Computed values

Formula	Space group	System	Functional	Remark	Result	experimental value
Zr3GeO8	I-42m, tetragonal	shear strain of +3.6% between the [001] and [110] directions	HSE06+BSE	-	binding energy Eb of the lowest-energy direct exciton 0.565 eV; energy of the first bright exciton 5.542 eV; index of refraction at 589 nm (excitons included) 2.230	-
BaFe4InO7	F-43m, cubic	-	DFT (r2SCAN)	not the ground state	volume per atom 13.3 Å³/atom	-
SiSe2	Ibam, orthorhombic	at 2 gigapascals	r2SCAN+D3(BJ)	-	volume per atom 25.1 Å³/atom	SiSe2 (Ibam) at ambient pressure: volume 28.28 Å³/atom (diffraction)
Y2PdMn3In4	P-4m2, tetragonal	-	DFT (r2SCAN)	doubtful: two programs disagree under PBEsol	crystal density 6.792 g/cc	-